{"compound": "strontium zinc lead sulfide (Sr₂ZnPbS₄)", "space_group": "No. 10", "method": "PET-OMAD-S (machine-learned potential)", "cell volume per atom [Å^3/atom]": 23.9}
{"compound": "BaAl₂O₄ (barium aluminate)", "space_group": "No. 182", "method": "PET-OMAD-S (machine-learned potential)", "cell volume per atom [Å^3/atom]": 14.8, "experiment": "volume 14.88 Å³/atom (diffraction)"}